DFT results

| compound | system | theory | calculated E_gap [eV] | experiment |
|---|---|---|---|---|
| rutile-type SiO₂ | P = 7.5 GPa | PBE0@PBE | 8.68 | SiO2 (P42/mnm) at ambient pressure: optical gap = 8.75 eV (single crystal, 290 K, optical absorption threshold) |